Computed values

crystal, case, functional, remark, highest-frequency Γ mode without LO–TO splitting [cm⁻¹], experimental value
wurtzite GaN, ε_biax = +3% in the (11-20) plane, GFN1-xTB (tight binding), without LO-TO splitting, 424, "unstrained GaN (P63mc): highest zone-centre phonon 692 cm⁻¹ (300 K, inelastic x-ray scattering)"